Simulation summary

| Crystal | Space group | System | experiment | Method | Remark | Result |
|---|---|---|---|---|---|---|
| TiHf2N3 | I4/mmm, #139 | - | - | PBEsol | - | modulus of rigidity (G) 169 GPa; E-modulus 423 GPa |
| MoY3O6 | R-3, #148 | (21-34) surface plane | - | r2SCAN | - | surface formation energy 1.38 J/m² |
| GaV2Ti | Cmcm, #63 | - | - | PBEsol | - | cell volume per atom 14.4 A^3/atom |
| PtRu2Pu5 | I4/mcm, #140 | - | - | r2SCAN | - | volumetric mass density 14.71 g/cc; E_compound − E_competing phases -15 meV atom⁻¹; cohesive energy of the solid 4.77 eV atom⁻¹; DOS at EF 1.91 per eV per atom |
| In4Se3S | P6_3/mmc, #194 | - | - | r2SCAN+rVV10 | - | volumetric mass density 5.25 g/cc; E_compound − E_competing phases 6 meV atom⁻¹; cohesive energy of the solid 3.38 eV atom⁻¹ |
| PbLa2Se4 | I-42d | (100) surface | - | r2SCAN+rVV10 | - | ionization potential 5.07 eV |
| MgBe2Te3 | Cmc21 | (110) surface | - | r2SCAN+rVV10 | - | surface formation energy 0.45 J/m² |
| La2TiO5 | Pnma | - | density 5500 kg/m³, or 5.5 g/cm³ | r2SCAN | - | volumetric mass density 5.44 g/cc; E_compound − E_competing phases -24 meV atom⁻¹; cohesive energy of the solid 7.02 eV atom⁻¹ |
| Ni2Ge3O8 | C2/m | (001) surface | - | r2SCAN+U | - | ionization potential 6.83 eV |
| NbMgN2 | P6_3/mmc, #194 | (10-12) surface plane | - | r2SCAN | - | surface formation energy 2.05 J/m² |
| In3Cu | P2_1/m, #11 | (0 1 1) surface plane | - | r2SCAN | - | surface formation energy 0.48 J/m² |
| ZnPdCa | Pnma, #62 | - | - | BEEF-vdW | - | cell volume per atom 21.1 A^3/atom |
| natisite-type VLi2SiO5 | - | - | - | HSE06 | - | computed electronic band gap 3.99 eV |
| Sc2SbS | R-3m | - | - | r2SCAN+rVV10 | - | modulus of rigidity (G) 55 GPa; E-modulus 135 GPa |
| Ga4SnBi2Te | I-42m | - | - | HSE06+D3 | - | ΔHf -0.06 eV atom⁻¹ |
| RbZn4B3O9 | P2/c, #13 | - | - | HSE06 | - | computed electronic band gap 4.77 eV |
| BaZnC2N4 | Pbca, #61 | - | - | r2SCAN | - | volumetric mass density 3.84 g/cc; E_compound − E_competing phases -40 meV atom⁻¹; cohesive energy of the solid 5.32 eV atom⁻¹ |
| PbZr3O | Cmcm, #63 | N interstitial defect (N_{i}) | - | r2SCAN | - | change in total magnetic moment of the cell on adding one N atom 0.00 Bohr magnetons |
| YNiPb | Pnma | - | - | r2SCAN | - | volumetric mass density 9.31 g/cc; E_compound − E_competing phases 0 meV atom⁻¹; cohesive energy of the solid 4.36 eV atom⁻¹; DOS at EF 0.49 per eV per atom |
| Pt2InSb | P-6m2 | (10-10) surface | - | RPA, on RPBE's structures | - | E_ads^RPA(CO) -0.59 eV |
| Rh5Sc2Sb | Pbam, #55 | - | - | r2SCAN | - | volumetric mass density 9.69 g/cc; E_compound − E_competing phases -108 meV atom⁻¹; cohesive energy of the solid 5.57 eV atom⁻¹; DOS at EF 0.54 per eV per atom |
| Y2CrSbO7 | Imma | - | - | HSE06 | - | computed min. direct gap 4.06 eV; volumetric mass density 5.86 g/cc; E_compound − E_competing phases -11 meV atom⁻¹ |
| HfSe2 | R-3m, #166 | - | - | r2SCAN+rVV10 | - | sliding barrier ΔE_slide 2.48 meV/Å^2; interlayer sliding barrier (at the harder gap if there are two) 2.48 meV/Å^2 |
| Al3CuAs2Se2 | P-4m2, #115 | - | - | r2SCAN+rVV10 | - | total magnetic moment per atom 0.00 μ_B/atom |
| Co3GaGe2 | P6/mmm | (11-21) surface | - | r2SCAN | - | surface formation energy 1.76 J/m² |
| CoHf3 | Cmcm, #63 | (0 1 0) surface plane, non-spin-polarized | - | PBEsol | - | surface formation energy 1.79 J/m² |
| Cd3CoTh3 | Fd-3m, #227 | - | - | r2SCAN | - | modulus of rigidity (G) 31 GPa; E-modulus 82 GPa |
| AlUGe2 | P4/mmm, #123 | - | - | r2SCAN | - | mean energy for a set of vacant lattice sites 1.21 eV |
| In2AlN3 | Cmc21 | Be on Al's site | - | the study of a defect (r2SCAN, against HSE06's band edges) | - | mid-gap defect formation energy in the most favourable chemical-potential limit 2.13 eV |
| NaV2O5 | Pmmn | - | volume 12.12 Å³/atom (diffraction) | r2SCAN+U | - | cell volume per atom 12.2 A^3/atom |
| InTmCa2Se5 | Cmc2_1, #36 | - | - | r2SCAN+rVV10 | 4f moments left out | total magnetic moment per atom 0.00 μ_B/atom |
| HfTeO5 | C2/c, #15 | neutral vacant O site (Va_{O}), μ_O at the O-rich limit | - | r2SCAN | - | formation energy E_f 2.41 eV |